Calculated properties

Task: estimate the r²SCAN+rVV10 result for Sn4Sb3 (R-3m).
Answer: formation energy from the elements -0.01 eV atom⁻¹

Task: estimate the r2SCAN result for La2Mg3Ge3 (Im-3m) (no spin).
Answer: volume 24.7 Å^3/atom

Task: estimate the HSE06 result for Be4Al4C5 (P-3m1).
Answer: calculated Eg^dir 2.74 eV

Task: estimate the r2SCAN result for GdZrO4 (P-1) (remark: the magnetic order is undecided).
Answer: net magnetization 0.22 μB per atom

Q: What does r2SCAN give for In2MoO3 (P3)?
A: The net magnetization is 0.00 μB per atom.

Q: What does r²SCAN+U give for Ni2O(AsO4) (C2/c)?
A: The shear modulus is 63 GPa and the Young's modulus E is 159 GPa.

Q: What does r2SCAN give for Ni2SbTe (P-6m2)?
A: The formation energy from the elements is -0.20 eV atom⁻¹.

Q: What does r2SCAN give for TiVRuAl (F-43m)?
A: The highest magnetic moment on any atom is 2.01 μB, the saturation magnetic polarisation Js is 0.52 T, the absolute DOS spin polarization at EF is 23 % and the energy by which FM order is favored over the best competing order is 65.8 meV per magnetic atom.

Task: estimate the r2SCAN result for Ba3FeTiN4 (C2/m).
Answer: net magnetization 0.00 μB per atom

Task: estimate the r²SCAN+U+rVV10 result for nickel oxide (Fm-3m).
Answer: net magnetization 0.00 μB per atom

Task: estimate the r2SCAN result for ScGe3N5 (I4/m).
Answer: calculated Eg^dir 2.51 eV

Task: estimate the r2SCAN result for carbon (Fd-3m) (no spin).
Answer: volume 5.6 Å^3/atom
As measured, C (Fd-3m) has a volume of 5.67 Å³/atom (283 K, diffraction).

Q: What does r2SCAN give for Ti2Co6NiSi3 (P-3m1)?
A: The formation energy from the elements is -0.52 eV atom⁻¹.

Task: estimate the r2SCAN result for MgZnBeO3 (Cmc2_1).
Answer: volume 8.7 Å^3/atom

Task: estimate the r2SCAN result for Ag2TiF6 (P42/mnm).
Answer: mass per unit volume 4.51 g/cm³, decomposition energy ΔEd (compound minus competing phases) 11 meV per atom and atomisation energy per atom 4.34 eV atom⁻¹

Task: estimate the r²SCAN+rVV10 result for ZrC2O5 (P-1).
Answer: formation energy from the elements -2.12 eV atom⁻¹

Q: What does r2SCAN give for KMn3CuAs3 (P4mm)?
A: The net magnetization is 0.00 μB per atom.

Q: What does r2SCAN give for Co4Al (I4/m)?
A: The calculated E_gap is 0.00 eV.

Task: estimate the r²SCAN+U+rVV10 result for BiNi2TiO6 (C2/m).
Answer: formation energy from the elements -1.55 eV atom⁻¹

Q: What does r2SCAN give for Ti6MnSb (Pm-3)?
A: The highest magnetic moment on any atom is 3.60 μB, the saturation magnetic polarisation Js is 0.22 T, the absolute DOS spin polarization at EF is 13 % and the energy by which FM order is favored over the best competing order is 33 meV per magnetic atom.

Q: What does r2SCAN give for FeGaGe2 (C2/m)?
A: The calculated E_gap is 0.00 eV.

Q: What does PBEsol give for a (001) slab of Ni2Pd3 (P4/nmm)?
A: The specific surface energy is 1.81 J m⁻².

Q: What does r2SCAN give for orthorhombic nickel germanide (Pnma)?
A: The net magnetization is 0.00 μB per atom.

Task: estimate the r²SCANh result for V(AsO3)(O2) (Cc).
Answer: calculated Eg^dir 2.68 eV, mass per unit volume 3.10 g/cm³ and decomposition energy ΔEd (compound minus competing phases) 364 meV per atom

Q: What does r2SCAN give for Mn3Ni14Be8Si3 (P4/nmm)?
A: The volume is 9.9 Å^3/atom.

Q: What does r²SCAN+U+rVV10 give for Zn2Sb2O5 (P21/c) (no spin)?
A: The formation energy from the elements is -1.57 eV atom⁻¹.

Q: What does r2SCAN give for Sr3Lu2O6 (C2/m)?
A: The mass per unit volume is 6.62 g/cm³ and the atomisation energy per atom is 6.07 eV atom⁻¹.

Task: estimate the r2SCAN result for ZnPtS2 (P4_2/mmc).
Answer: net magnetization 0.00 μB per atom

Q: What does r²SCAN+U give for cuprous ferrite (Pc)?
A: The calculated E_gap is 1.06 eV.
Experiment gives CuFeO2 (delafossite, R-3m) a band gap of 1.5 eV (indirect, approximate).

Task: estimate the r²SCAN+U, by a search for non-collinear orders result for ThMo2Tc3O14 (R-3m).
Answer: net magnetic moment (non-collinear calculation) 0.00 μB per formula unit

Q: What does r2SCAN give for ZrSi2N4 (Pbam)?
A: The mass per unit volume is 4.58 g/cm³, the decomposition energy ΔEd (compound minus competing phases) is 287 meV per atom and the atomisation energy per atom is 6.05 eV atom⁻¹.

Q: What does r²SCAN+rVV10 give for Mg2TeSe (P-4m2)?
A: The B0 is 44 GPa.